Formula, Symmetry, Case, Theory, Remark, Result, expt.
hexagonal chromium(II) sulfide, P63/mmc, -, PBEsol, not the ground state, mean Fermi velocity 3.095 10⁵ m/s; spin polarisation near the Fermi level 0.72 %; largest spin moment on one atom 2.263 μB; magnetocrystalline anisotropy (positive for an easy axis) -0.048 meV/atom; magnetocrystalline anisotropy per volume (positive for an easy axis) -0.575 MJ/m³; orbital moment of the most magnetic element -0.007 μB, "CrS (monoclinic, C2/c): ordered moment 3.4 μB (for Cr, neutron diffraction)"
cubic iron monosilicide, Pm-3m, uniaxially strained by -0.5% along [001], LDA, doubtful, mean Fermi velocity 1.775 10⁵ m/s, -
Si, I4/mmm, -, r²SCAN, doubtful, mean Fermi velocity 18.25 10⁵ m/s, -
tetragonal SnNiPd2, P4/mmm, -, HSEsol, -, mean Fermi velocity 2.619 10⁵ m/s; shear modulus (Hill average) 73.96 GPa; Young's modulus (Hill average) 196.2 GPa; elastic constant C11 263.0 GPa; elastic constant C12 151.5 GPa; elastic constant C13 148.8 GPa, -
hcp Cd, P63/mmc, at 3 GPa, PBEsol, doubtful, mean Fermi velocity 12.35 10⁵ m/s, -
tetragonal Ru2MoTi, P4/mmm, "biaxial ε∥ = -1.6%, (100) plane", TPSS, -, mean Fermi velocity 4.191 10⁵ m/s, -
tetragonal InCuSb, I4mm, -, LDA+SOC, doubtful, mean Fermi velocity 8.547 10⁵ m/s, -
delta-niobium nitride, -, lattice parameters set to HfN values, PBEsol, -, mean Fermi velocity 8.214 10⁵ m/s; shear modulus (Hill average) 107.2 GPa; Young's modulus (Hill average) 279.4 GPa; elastic constant C11 486.3 GPa; elastic constant C12 111.8 GPa; elastic constant C44 72.49 GPa, "unstrained NbN (Fm-3m): shear modulus 165 GPa (Voigt average of elastic constants measured by neutron scattering), C11 608 GPa (295 K, neutron scattering), C12 134 GPa (295 K, neutron scattering), C44 117 GPa (295 K, neutron scattering); unstrained NbN (cubic, Fm-3m): Young's modulus 360 GPa (298 K)"
orthorhombic InCdPdPt, Pmmm, -, r²SCAN+rVV10, doubtful, mean Fermi velocity 8.253 10⁵ m/s, -
B19 PtV, -, uniaxially strained by +1.2% along [100], r²SCAN, -, "mean Fermi velocity 3.226 10⁵ m/s; energy relative to the unstrained cell 2.360 meV/atom; uniaxial stress, positive in tension 4.247 GPa", -
tetragonal AuNiAg2, P4/mmm, pressure: 6 GPa, r²SCAN, -, mean Fermi velocity 5.200 10⁵ m/s, -
cubic ordered Cd0.5Zn0.5, Pm-3m, -, PBEsol+D3(BJ), doubtful, mean Fermi velocity 12.61 10⁵ m/s, -
tetragonal indium bismuthide, P4/nmm, "biaxial ε∥ = -3.6%, (100) plane", MS0, doubtful, mean Fermi velocity 6.908 10⁵ m/s; energy relative to the unstrained cell 14.29 meV/atom, -
hexagonal titanium carbide, P-6m2, lattice parameters set to MoC values, HLE17, doubtful, mean Fermi velocity 2.577 10⁵ m/s, -
NiAs-type scandium monotelluride, -, -, PBEsol+SOC, doubtful, mean Fermi velocity 2.847 10⁵ m/s, -
tetragonal Ga2ZnTa, P4/mmm, lattice parameters set to TaZnAl2 values, optB88-vdW, doubtful, mean Fermi velocity 6.059 10⁵ m/s, -
orthorhombic CuIn2Sb, Amm2, -, PBEsol, -, mean Fermi velocity 7.040 10⁵ m/s, -
Tl2AgSb, Amm2, -, PBEsol, doubtful, mean Fermi velocity 7.762 10⁵ m/s, -
tetragonal FeNi3, I4/mmm, lattice parameters set to Ni3Al values, r²SCAN, -, mean Fermi velocity 2.800 10⁵ m/s; spin polarisation near the Fermi level -68.58 %; shear modulus (Hill average) 89.74 GPa; Young's modulus (Hill average) 233.4 GPa; elastic constant C11 275.2 GPa; elastic constant C12 123.0 GPa, -
Nb3Al, P4/mmm, -, PBEsol, doubtful, mean Fermi velocity 3.491 10⁵ m/s, -
cubic SnTi3, Pm-3m, under +1.12% shear between [110] and [001], AM05, doubtful, mean Fermi velocity 1.898 10⁵ m/s, -
cubic InRu2Ta, Fm-3m, -, LDA, -, mean Fermi velocity 2.924 10⁵ m/s, -
tetragonal GaMnNi2, I4/mmm, -, PBEsol, -, mean Fermi velocity 4.314 10⁵ m/s; largest spin moment on one atom 3.203 μB; magnetocrystalline anisotropy (positive for an easy axis) -0.106 meV/atom; magnetocrystalline anisotropy per volume (positive for an easy axis) -1.461 MJ/m³; orbital moment of the most magnetic element 0.024 μB, "GaMnNi2 (martensite): magnetic anisotropy constant 0.117 MJ/m³ (single crystal, uniaxial constant Ku, martensite phase); GaMnNi2 (phase not stated): ordered moment 2.8 μB (for Mn, 100 K, polarised neutron diffraction)"
AuCuIn2, P-6m2, -, LDA, doubtful, mean Fermi velocity 9.316 10⁵ m/s, -
tetragonal BiSnAg, I4mm, -, r²SCAN+SOC, doubtful, mean Fermi velocity 8.245 10⁵ m/s, -
orthorhombic PbSiC2, Pmm2, pressure: 1.5 GPa, r²SCAN+rVV10, doubtful, mean Fermi velocity 7.359 10⁵ m/s, -
orthorhombic CuV2, Fmmm, "biaxial ε∥ = +2.4%, (001) plane", TPSS, -, mean Fermi velocity 3.245 10⁵ m/s, -
cubic NiCoAs, F-43m, -, HSE06, -, mean Fermi velocity 4.893 10⁵ m/s, -
tetragonal Ni2PtCo, P4/mmm, -, rSCAN, doubtful, mean Fermi velocity 3.246 10⁵ m/s, -
trigonal ordered Ta0.5Nb0.5N, P-3m1, "biaxial ε∥ = +0.75%, (11-20) plane", optB88-vdW, doubtful, mean Fermi velocity 4.158 10⁵ m/s, -
orthorhombic WScB2, Amm2, lattice parameters set to TiWB2 values, PBEsol, doubtful, mean Fermi velocity 5.099 10⁵ m/s, -
hcp Ta, P63/mmc, -, PBEsol, doubtful, mean Fermi velocity 4.680 10⁵ m/s, -